Simulation summary

cubic pyrochlore silver metaantimonate was studied in PBEsol, where its a-axis length equals 10.295 Å. Experiment gives it a = 10.244 Å (298 K, diffraction).
Within r2SCAN, Heusler Pd2ZrAl (space group Fm-3m, #225) is found to have an E_form of -0.83 eV per atom.
Within r2SCAN0, tetragonal iridium(IV) oxide (space group P4_2/mnm, #136) is found to have a net magnetic moment μ of 0.33 μB/atom.
orthorhombic PbVO2(SeO3)F (space group Pbca, #61) was studied in vdW-DF3-opt2, where its E_form equals -1.84 eV per atom.
cubic calcium titanium trioxide (space group Pm-3m, #221) was studied in B3LYP, where its E_form equals -3.38 eV per atom. Experiment gives CaTiO3 (Pnma) a formation enthalpy of -1660.6 kJ/mol (298 K).
Within optB86b-vdW, alpha-dimagnesium silicate is found to have an elastic stiffness coefficient c33 of 314 GPa, an elastic stiffness coefficient c44 of 78.3 GPa and an elastic stiffness coefficient c66 of 66.0 GPa.
Within rVV10, δ-caesium lead triiodide (space group Pnma, #62) is found to have an a-axis length of 10.473 Å, a length of lattice vector b of 4.838 Å and a lattice parameter c of 17.782 Å. Experiment gives it a = 10.455, b = 4.801, c = 17.773 Å (powder X-ray diffraction, on the paper's own axes).
Within PBE, TaFe2 (space group P63/mmc) is found to have a net magnetic moment μ of 0.26 μB/atom.
Within SCAN, β-SrCN2 (space group R-3m) is found to have an E_form of -0.97 eV per atom. As measured, SrCN2 (phase not stated) has a formation enthalpy of -72.5 kcal/mol (298 K).
Within PBEsol, KEuPSe4 (space group P21/m) is found to have a V/N of 28.2 A^3/atom. Experiment gives it a volume of 29.30 Å³/atom (173 K, diffraction).
Ru2VGe (space group Fm-3m) was studied in r2SCAN0, where its calculated smallest direct gap equals 1.58 eV.
orthorhombic terbium orthoferrite (space group Pnma, #62) was studied in HSEsol (remark: 4f levels left out), where its calculated smallest direct gap equals 3.51 eV.
rhombohedral titanous fluoride was studied in BEEF-vdW, where its net magnetic moment μ equals 0.25 μB/atom.
potassium red bronze (KMo3O9) was studied in PBE+D3, where its V/N equals 13.9 A^3/atom. Measurements on it find a volume of 13.59 Å³/atom (diffraction).
C40 chromium disilicide was studied in r2SCAN+rVV10, where its E_form equals -0.28 eV per atom. In the lab, it shows a formation enthalpy of -23.1 kcal/mol (298 K).
Within r2SCAN+D4, tetragonal triiron phosphide (space group I-4, #82) is found to have a modulus of elasticity in shear (isotropic) of 75.5 GPa, a tensile modulus (isotropic) of 199 GPa, a polycrystalline Poisson's ratio ν of 0.315, an elastic stiffness coefficient c11 of 244 GPa, an elastic stiffness coefficient c12 of 176 GPa and an elastic stiffness coefficient c13 of 119 GPa.